crystal  space group  case  method  remark  result  lab value
MoHfN<sub>2</sub>  #156  under biaxial strain of -2.4% in the (0001) plane, other dimensions fixed  GGA-PBEsol  -  mean distance to the nearest neighbour 2.176 Å; shortest distance from Mo to its first shell of neighbours 2.153 Å; longest distance from Mo to its first shell of neighbours 2.162 Å  -
WMoS4  -  sheet, +4% biaxial strain in its plane  GGA-PBE  -  electron affinity 4.70 eV  -
AlAs (aluminum arsenide)  #225  same cell size and shape as AlP  HSE  -  calculated band gap 0.00 eV  unstrained AlAs (F-43m): band gap = 2.16 eV (approximate)
BaGe (barium monogermanide)  #194  initialized in the NiAs-type phase  GGA-PBE  -  energy of formation -0.08 eV per atom  -
ordered GeS<sub>0.125</sub>Se<sub>0.875</sub>  #6  -  GGA-PBEsol  doubtful: it includes the strain energy of another functional's geometry  energy of formation -0.24 eV per atom  -
W<sub>3</sub>Ti  #10  +0.75% [001] uniaxial strain  DFT-LDA  -  volume 15.2 Å³ per atom  -
NbTlC<sub>2</sub>  #186  -  GGA-PBE  -  elastic constant C33 174.9 GPa; elastic constant C44 15.97 GPa; Poisson's ratio (Hill average) 0.350; longitudinal speed of sound in a polycrystal 4.266 km/s; transverse speed of sound in a polycrystal 2.048 km/s; elastic Debye temperature 269.2 K  -
Pb3GeSSe2Te  -  sheet, -0.75% uniaxial strain along a shortest lattice vector  GGA-PBE  doubtful  ionization potential 4.60 eV  -
Al<sub>8</sub>Cu<sub>3</sub>Pt  #21  -  GGA-PBEsol  -  longest distance from Pt to its first shell of neighbours 2.612 Å  -
ordered GaTe<sub>0.25</sub>Se<sub>0.25</sub>S<sub>0.5</sub>  #156  -  DFT-LDA  -  hole mass (harmonic mean over directions) 0.233 m_e  -
ordered NiGe<sub>0.25</sub>Si<sub>0.75</sub>  #6  -  PET-OMat-S (machine-learned potential)  -  bulk modulus 156 GPa  -
SnGeSi<sub>4</sub>  #44  +1.5% isotropic strain within the (001) plane  GGA-PBEsol  -  volume 23.0 Å³ per atom  -
In<sub>3</sub>GaSc<sub>2</sub>N<sub>6</sub>  #8  -2% isotropic strain within the (100) plane  GGA-PBEsol  -  longest distance from In to its first shell of neighbours 2.471 Å; strain normal to the (100) plane 1.880 %  -
ordered SnS<sub>0.5</sub>Se<sub>0.5</sub>  -  free-standing 2D crystal, same cell size and shape as Pb<sub>2</sub>SSe  HSE03  doubtful: the k-points may have missed a band edge, or a crossing of bands  ionization potential 4.69 eV  -
cubic silver tantalate  -  same cell size and shape as KTaO<sub>3</sub>  GGA-PBE  -  mean distance to the nearest neighbour 2.176 Å; mean distance from the Ag site to its 12 nearest neighbours 2.842 Å  -
ordered AgTa<sub>0.5</sub>Nb<sub>0.5</sub>O<sub>3</sub>  #148  same cell size and shape as Na<sub>2</sub>TaNbO<sub>6</sub>  GGA-PBEsol  without LO-TO splitting  top optical phonon 892 cm⁻¹  -
AlGaInN<sub>3</sub>  #156  -  GGA-PBEsol  -  bulk modulus 169 GPa  -
In<sub>3</sub>YO<sub>6</sub>  #146  -  DFT-LDA  -  calculated band gap 1.91 eV  -
CuPt-ordered InP<sub>0.5</sub>As<sub>0.5</sub>  -  -  GFN1-xTB (tight binding)  -  energy relative to the P3m1 structure -6.39 meV/atom  -
SnSSe  -  free-standing 2D crystal  GGA-PBEsol  -  electron affinity 5.22 eV  -
HfSiC<sub>2</sub>  #25  -  PET-OMAD-S (machine-learned potential)  doubtful: it includes the strain energy of another functional's geometry  energy of formation 0.42 eV per atom  -
1T-palladium diselenide  -  at a pressure of 3 GPa  AM05  -  calculated band gap 0.00 eV  PdSe2 (Pbca) at ambient pressure: band gap = 0.4 eV (thermal gap)
demicheleite-(Br) (bismuth sulfide bromide)  -  -1.5% isotropic strain within the (100) plane  PBE+D3(BJ)  -  volume 26.3 Å³ per atom  unstrained BiSBr (Pnma): volume = 26.00 Å³/atom (diffraction)
Cd<sub>2</sub>LaKO<sub>4</sub>  #123  -0.5% [100] uniaxial strain  PBE+D3  -  density of states within about 0.2 eV of the Fermi level 0.090 states/eV per atom  -